Calculated properties

[MACE-MPA-0 (machine-learned potential)] RuFeS₄ (ruthenium iron sulfide) (No. 10) (remark: without LO-TO splitting): highest zone-center phonon = 390 cm⁻¹
[GGA-PBEsol] molybdenum ditelluride, 2D sheet (remark: without LO-TO splitting): highest zone-center phonon = 296 cm⁻¹
[GFN1-xTB (tight binding)] wurtzite gallium(III) arsenide (No. 186), biaxial ε_∥ = -2%, (101̄0) plane (remark: without LO-TO splitting): highest zone-center phonon = 228 cm⁻¹; vs experiment: GaAs (P63mc): highest zone-centre phonon 267 cm⁻¹ (nanostructure, Raman scattering at room temperature)
[PET-OMAD-S (machine-learned potential)] wurtzite SiGe (P63mc), -1.5% uniaxial strain along [11-20] (remark: without LO-TO splitting): highest zone-center phonon = 404 cm⁻¹; vs experiment: Si0.5Ge0.5 (diamond-type random alloy, Fd-3m): highest zone-centre phonon 490 cm⁻¹ (film, 300 K, Raman scattering)
[GGA-PBEsol] WSSe, 2D sheet (remark: without LO-TO splitting): highest zone-center phonon = 419 cm⁻¹
[PBEsol+D3(BJ)] w-BN (P63mc) (remark: without LO-TO splitting): highest zone-center phonon = 1124 cm⁻¹; vs experiment: BN (hexagonal, AA' stacking, P63/mmc): highest zone-centre phonon 1367 cm⁻¹ (infrared spectroscopy)
[PET-OMat-S (machine-learned potential)] Cd₃Ga₈ intermetallic (No. 71) (remark: without LO-TO splitting): highest zone-center phonon = 227 cm⁻¹
[GGA-PBEsol] ordered Sn₀.₃Ge₀.₄Si₀.₃ (No. 8) (remark: doubtful: it relaxed to a cell whose proportions differ from the given one's by over 8%; without LO-TO splitting): highest zone-center phonon = 402 cm⁻¹